Simulation summary

## Ni2IrPt2 [R-3m], pH: 7
a Pourbaix diagram (r²SCAN, with tabulated energies of ions and oxides) results
thermodynamic driving force for aqueous decomposition at pH 7 and a potential of 1.23 V: 1.82 eV per atom
proportion of atoms other than O and H forming aqueous or gaseous species at 1.23 V and pH 7: 0.00 %
Pilling–Bedworth ratio for the O-containing solids formed at pH 7 and 1.23 V: 2.4

## HgCdBe2Te4 [I-4]
r²SCAN+rVV10 results
hydrogenic acceptor binding energy: 38.2 meV
orbit radius of an acceptor-bound hole in the hydrogenic model: 15.6 Å
static relative permittivity εr screening a point charge: 12.1

## Ta4Tc [I4/m]
r2SCAN meta-GGA results
net magnetization: 0.00 μB per atom

## ZrGe2(001) [Cmcm]
r2SCAN meta-GGA results
WF: 4.24 eV

## SrLaInSeS3 [Pnma]
r²SCAN+rVV10 results
volume per atom: 25.2 Å^3/atom

## CaAl4O7 [Cmcm]
r2SCAN meta-GGA results
formation energy from the elements: -3.22 eV per atom
observed: CaAl4O7 (C2/c): formation enthalpy -3999.1 kJ/mol, or -3.454 eV/atom (298 K)

## Al8C3N4 [R3m]
r2SCAN meta-GGA results
formation energy from the elements: -0.90 eV per atom

## Ca2La4CoGe5 [P21/m], (001) surface
RPBE results
remark: on (001), next to Ca, Co and La
RPBE energy of N2 fragments coadsorbed on neighboring sites: -2.22 eV

## KSbO3-type La3Ir3O11(110)
r2SCAN meta-GGA results
remark: on the O side of (110), next to Ir and O
dissociative chemisorption energy of H2 with fragments on neighbouring sites at the r²SCAN level: -2.09 eV

## Be2GeSiAs4 [P21]
HSE06 with spin-orbit coupling results
minimum direct gap minus fundamental gap from HSE06 with spin-orbit coupling: 0.31 eV
SOC-induced band gap narrowing (HSE06): 0.09 eV

## ordered W0.5Mo0.5B [Pmc2_1]
r2SCAN meta-GGA results
mass per unit volume: 12.08 g cm⁻³
formation energy ΔEcp relative to the most competing phases: 37 meV/atom
cohesive energy of the solid: 6.92 eV per atom
density of states at the Fermi level: 0.46 per eV per atom

## TiMo3C4(11-1) [Pm]
r2SCAN meta-GGA results
surface formation energy: 2.36 J/m^2

## MgAl2SiC3 [Pmmn]
r2SCAN meta-GGA results
calculated energy band gap: 2.31 eV

## ZrTa2N(001) [P4/nmm]
r2SCAN meta-GGA results
WF: 2.89 eV

## CsAgHfSe2S [P2_1/m]
r²SCAN+rVV10 results
formation energy from the elements: -1.34 eV per atom

## NaLiMgSiTe4 [I-4]
HSE06 hybrid DFT results
net magnetization: 0.00 μB per atom

## La3ThNb8Al16 [P4/mmm]
r2SCAN meta-GGA results
net magnetization: 0.00 μB per atom

## TlIn7P8S32 [P-4], (110) surface
HSE06, as a correction to r²SCAN+rVV10 results
HSE06 ionisation potential (IP) for the lowest-energy facet: 7.25 eV
HSE06 electron affinity: 4.56 eV

## ScZrP2 [I4_1/amd]
r2SCAN meta-GGA results
calculated energy band gap: 0.00 eV

## CsLi4AlAs2S [Ibam]
HSE06 hybrid DFT results
calculated energy band gap: 2.27 eV

## NaBi3O8 [Cmmm]
HSE06 with spin-orbit coupling results
calculated energy band gap: 0.59 eV

## Sr3PbSe4 [Pm-3m]
r2SCAN meta-GGA results
clamped-ion permittivity ε∞ computed with the r2SCAN functional: 7.26

## Pt6Al3Ge2Si [P21], (001) surface
r2SCAN meta-GGA results
surface formation energy: 1.63 J/m^2

## PdSn2 [Fm-3m], neutral Pd monovacancy, under palladium-rich conditions
r2SCAN meta-GGA results
defect formation enthalpy ΔHf: 1.65 eV

## Na3Mg2NbO6 [C2/m]
G0W0 with spin-orbit coupling results
calculated energy band gap: 6.36 eV

## Cu2ZnSnTe3Se [Cm]
r²SCAN+rVV10 results
net magnetization: 0.00 μB per atom

## SnTe3(010) [P2_1]
r2SCAN meta-GGA results
surface formation energy: 0.17 J/m^2

## NaCa3MgRu2Si2 [P4/nmm]
r²SCAN+rVV10 results
formation energy from the elements: -0.46 eV per atom

## Sr2Cu3TaO6 [P6_3/mcm]
HSE06 hybrid DFT results
calculated minimum direct band gap: 3.19 eV
calculated electronic band gap Eg with SOC included: 3.18 eV

## K2AgSbO4 [P4/mmm], (110) surface
r2SCAN meta-GGA results
surface formation energy: 0.71 J/m^2

## CuAl2VN4 [Pmn2_1], Al-site Be
the study of a defect (r²SCAN, against HSE06's band edges) results
energy of formation of the defect with the Fermi energy at the gap centre, in the growth limit that favours it: 0.25 eV

## HgBeF4 [Cmcm]
HSE06 hybrid DFT results
calculated minimum direct band gap: 4.94 eV
calculated electronic band gap Eg with SOC included: 4.41 eV